## ThLi2GeSe4 (P2/m, no. 10)
TASK results
hole mass (harmonic mean over directions): 0.373 m_e

## 1T-platinum disulfide, at 4.5 GPa
r2SCAN+D3(BJ) results
change in volume: -10.04 %

## Mo2W4C3Si3 (P3m1, no. 156)
PBEsol results
elastic constant C33: 451.3 GPa
elastic constant C44: 220.9 GPa
Poisson's ratio (Hill average): 0.270
longitudinal speed of sound in a polycrystal: 6.562 km/s
transverse speed of sound in a polycrystal: 3.681 km/s
elastic Debye temperature: 528.4 K

## Bi2AsS2 (C2/m, no. 12)
PBEsol results
volume: 25 Å³/atom

## LaKSeTe (R3m, no. 160)
TASK results
mean electron effective mass: 0.81 m_e

## Ca4SnGeP4 (Cm)
PBEsol results
volume: 23 Å³/atom

## In5As2Sb3 (Imm2, no. 44), -4.5% biaxial strain in the (001) plane
HSE06 results
energy relative to the unstrained cell: 31.81 meV/atom
mean in-plane stress, positive in tension: -3.655 GPa

## SiB6 (Pm-3m)
PBEsol results
density: 2.219 g/cm³
mean distance to the nearest neighbour: 1.843 Å
lattice constant a: 4.113 Å
mean distance from the Si site to its 24 nearest neighbours: 3.022 Å
lab value: a = 4.13 Å (diffraction); SiB6 (orthorhombic, Pnnm): density 2.43 g/cm³ (300 K, pycnometric)